First-principles data

Task: estimate the r²SCAN+rVV10 result for lanthanum iridium iodide (La<sub>2</sub>Ir<sub>2</sub>I) in No. 187.
Answer: density 9.20 g cm⁻³, ΔE vs. competing phases 13 meV atom⁻¹, energy of cohesion 6.11 eV atom⁻¹ and N(E<sub>F</sub>) 0.70 per eV per atom

Q: What does HSE06+D3 give for BaZnBO<sub>3</sub> in No. 166?
A: The theoretical smallest valence-to-conduction band separation at the same k-point is 3.75 eV, the density is 4.64 g cm⁻³ and the ΔE vs. competing phases is 95 meV atom⁻¹.

Q: What does r²SCAN+rVV10 give for cesium gold antimonide (Cs<sub>2</sub>AuSb) in No. 63?
A: The cell volume per atom is 40.7 Å^3/atom.

Q: What does DFT (PBEsol) give for lithium bismuth antimonide (LiBiSb<sub>2</sub>) in No. 164 (wavelength: 350, thickness: 10)?
A: The minimum principal-axis plasma energy ħω_p,min is 9.43 eV, the second-highest principal plasma energy divided by the highest is 0.87, the photon-energy span of the optically clear window above the lowest-lying plasmon mode is 0.07 eV, the R at 350 nm is 88 %, the −Re(ε)/Im(ε) at a wavelength of 350 nm is 5.72 and the lightness L* is 98.

Q: What does PBEsol, Reuss's bound at 300 K give for molybdenum nickel aluminum boride (Mo<sub>4</sub>Ni<sub>3</sub>Al<sub>5</sub>B<sub>4</sub>) in No. 47?
A: The B<sub>R</sub> (300 K, PBEsol) is 201.8 GPa.

Task: estimate the r²SCAN+rVV10 result for ZnK2GeS4 in P42/nnm, tetragonal.
Answer: net magnetic moment μ 0.00 μB/atom

Q: What does Slack's formula on r²SCAN+U's elastic constants give for layered lithium cobalt oxide?
A: The lattice thermal conductivity estimated with the Slack equation at room temperature is 40.1 W/mK.
Measurements on LiCoO2 (R-3m) find a thermal conductivity of 4 W/(m K) (polycrystal, 280 K, steady-state).

Task: estimate the DFT (r2SCAN) result for lithium cobalt arsenide (LiCoAs) in No. 189.
Answer: largest atomic magnetic moment 1.00 μ_B, magnetization 0.00 T, absolute DOS spin polarization at E<sub>F</sub> 0.0 % and lowest energy among non-FM spin configurations, referenced to FM -14 meV per magnetic atom

Task: estimate the DFT (r2SCAN) result for PtAsS in No. 198.
Answer: total solar absorptance of a smooth, flat surface 54 % and visible light transmittance of a film 200 nm thick 0.0 %

Task: estimate the DFT (r2SCAN) result for vulcanite copper monotelluride.
Answer: cell volume per atom 24.1 Å^3/atom
In experiments on it, the volume is 22.45 Å³/atom (diffraction).

Task: estimate the r²SCAN+rVV10, averaged at 300 K result for α-potassium ditelluride.
Answer: ⟨m<sub>h</sub>*⟩ 1.18 m₀

Q: What does DFT (r2SCAN) give for K16O7(O2) in Immm?
A: The cell volume per atom is 21.3 Å^3/atom.

Task: estimate the DFT (r2SCAN) result for intermetallic Ba<sub>4</sub>InSn<sub>3</sub> in No. 25.
Answer: net magnetic moment μ 0.00 μB/atom

Q: What does r²SCAN+rVV10 give for rocksalt sodium hydride?
A: The cell volume per atom is 13.6 Å^3/atom.
In experiments on NaH (Fm-3m), the volume is 14.53 Å³/atom (diffraction).

Task: estimate the isotropic Eliashberg theory in PBEsol result for intermetallic La<sub>2</sub>Th in No. 164.
Answer: isotropic Eliashberg T<sub>c</sub> 10.5 K

Q: What does hybrid DFT (HSE06) give for Sn<sub>3</sub>SeS<sub>2</sub> in No. 14?
A: The theoretical smallest valence-to-conduction band separation at the same k-point is 1.37 eV and the theoretical band gap including spin-orbit coupling is 1.29 eV.

Q: What does GW (G₀W₀@r²SCAN) give for cubic lanthanum oxyfluoride in No. 216?
A: The theoretical band gap is 7.58 eV.

Task: estimate the DFT (r2SCAN) result for rubidium scandium oxide (RbScO<sub>2</sub>) in No. 194.
Answer: density 4.61 g cm⁻³, ΔE vs. competing phases -27 meV atom⁻¹ and energy of cohesion 5.55 eV atom⁻¹

Task: estimate the DFT (r2SCAN) result for Mg<sub>2</sub>PI in No. 166.
Answer: m<sub>h</sub>* along the heaviest direction 2.89 m₀, DOS effective mass m<sub>d</sub>* for holes 3.30 m₀, energy separation between the highest and second-highest valence bands at the VBM k-point 0.11 eV, closest approach in energy of the top valence band to the next lower band around the VBM 0.00 eV and limited DOS effective mass of electrons 1.61 m₀

Task: estimate the DFT (r2SCAN) result for intermetallic TiTaIrPt<sub>5</sub> in No. 123.
Answer: density 19.06 g cm⁻³, ΔE vs. competing phases 47 meV atom⁻¹, energy of cohesion 6.82 eV atom⁻¹ and N(E<sub>F</sub>) 0.25 per eV per atom

Task: estimate the Boltzmann equation in r²SCAN result for francium uranium tantalum oxide (FrUTaO<sub>6</sub>) in No. 62 (temperature: 300).
Answer: average lattice thermal conductivity at room temperature (r2SCAN) 1.61 W/mK, r2SCAN BTE phonon thermal conductivity κ<sub>ph</sub> in the direction of poorest heat conduction at room temperature 1.55 W/mK, ratio of κ<sub>L</sub> in the most conductive direction to that in the least conductive at room temperature (Boltzmann transport, r²SCAN) 1.07, mode-averaged phonon linewidth normalized by frequency at room temperature with the r2SCAN meta-GGA 3.4 % and relative coherence contribution to the lattice thermal conductivity at room temperature (BTE, r2SCAN) 30 %

Q: What does r²SCAN+D4 give for Li2BiCuI6 in R3?
A: The theoretical band gap is 2.33 eV.

Task: estimate the DFT (r2SCAN) result for silver lead cadmium oxide (AgPb<sub>2</sub>CdO<sub>6</sub>) in No. 65.
Answer: enthalpy of formation -0.86 eV atom⁻¹

Task: estimate the r²SCAN, of the electrons alone, at long wavelengths result for KLuO2 in R-3m.
Answer: index of refraction 1.851 and linear birefringence 0.142

Task: estimate the r²SCAN+rVV10 result for BaGa2Se4 in Cccm.
Answer: lowest zone-center optical phonon frequency 33 1/cm and maximum zone-center phonon frequency with LO-TO splitting 291 1/cm

Task: estimate the DFT (r2SCAN) result for SrLaNi3CuP4 in Pmm2.
Answer: modulus of rigidity (G) 39 GPa and Young modulus 92 GPa

Task: estimate the DFT (r2SCAN) result for La<sub>3</sub>B<sub>2</sub>N<sub>3</sub> in No. 10.
Answer: enthalpy of formation -1.21 eV atom⁻¹

Task: estimate the r²SCAN, from the optical spectrum result for intermetallic NaMg<sub>2</sub>Au in No. 225.
Answer: free-carrier plasma frequency ω<sub>p</sub> 6.92 eV

Task: estimate the DFT (r2SCAN) result for Na<sub>5</sub>Y<sub>4</sub>Si<sub>4</sub>O<sub>16</sub>F in No. 82.
Answer: cell volume per atom 12.0 Å^3/atom

Q: What does DFT (r2SCAN) give for TlVO<sub>3</sub> (thallium metavanadate) in No. 57?
A: The density is 6.05 g cm⁻³, the ΔE vs. competing phases is 2 meV atom⁻¹ and the energy of cohesion is 5.16 eV atom⁻¹.
When it is measured, the density is 6.09 g/cm³ (290 K).

Task: estimate the DFT (r2SCAN) result for intermetallic BaPdAl in No. 57.
Answer: enthalpy of formation -0.61 eV atom⁻¹

Q: What does DFT (r2SCAN) give for ordered Cs<sub>0.2</sub>Li<sub>0.8</sub>Cl in No. 26?
A: The static ε<sub>r</sub> is 5.5.